Calculated properties

We ran HSE on Cs3UF7 [Cm] and found that its computed minimum vertical gap between the valence and conduction bands is 3.69 eV. We ran HSE on ZrTeS [P6₃mc] and found that its computed minimum vertical gap between the valence and conduction bands is 0.82 eV and its computed band gap in the presence of spin-orbit coupling is 0.00 eV. We ran HSE on K₂PbF₆ [P3̄m1] and found that its computed minimum vertical gap between the valence and conduction bands is 5.55 eV, its computed band gap in the presence of spin-orbit coupling is 5.53 eV and its computed smallest same-k valence-to-conduction gap with SOC is 5.55 eV. When GeRuS [Pmn2₁] is calculated with HSE, the computed minimum vertical gap between the valence and conduction bands is 1.67 eV and the computed band gap in the presence of spin-orbit coupling is 1.29 eV. When RbInO2 [R-3m] is calculated with HSE, the computed minimum vertical gap between the valence and conduction bands is 3.80 eV and the computed band gap in the presence of spin-orbit coupling is 3.62 eV. We ran HSE on Cs3Sr2Cl7 [I4/mmm] and found that its computed minimum vertical gap between the valence and conduction bands is 6.42 eV and its computed band gap in the presence of spin-orbit coupling is 6.31 eV. We ran HSE on Ag3SbO4 [P4122] and found that its computed minimum vertical gap between the valence and conduction bands is 1.45 eV, its computed band gap in the presence of spin-orbit coupling is 1.04 eV and its computed smallest same-k valence-to-conduction gap with SOC is 1.43 eV. When NaYSiO₄ [Pnma] is calculated with HSE, the computed minimum vertical gap between the valence and conduction bands is 6.24 eV and the computed band gap in the presence of spin-orbit coupling is 6.07 eV. In experiments on SiO2 (P42/mnm), the optical gap is 8.75 eV (single crystal, 290 K, optical absorption threshold). In experiments on SiO2 (quartz, P3121), the band gap is 9.0 eV (approximate). We ran HSE on SiO₂ [C222₁] and found that its computed minimum vertical gap between the valence and conduction bands is 7.49 eV and its computed band gap in the presence of spin-orbit coupling is 7.49 eV. We ran HSE on Ge₅Si₁₁ [P1] and found that its computed minimum vertical gap between the valence and conduction bands is 1.41 eV and its computed band gap in the presence of spin-orbit coupling is 1.04 eV. We ran HSE on C₇H₇N₃O₃ [Pmn2₁] and found that its computed minimum vertical gap between the valence and conduction bands is 3.42 eV and its computed band gap in the presence of spin-orbit coupling is 3.42 eV. When C₈H₃₄Al₂N₆O₁₆P₄ [P1̄] is calculated with HSE, the computed minimum vertical gap between the valence and conduction bands is 7.20 eV and the computed band gap in the presence of spin-orbit coupling is 7.16 eV.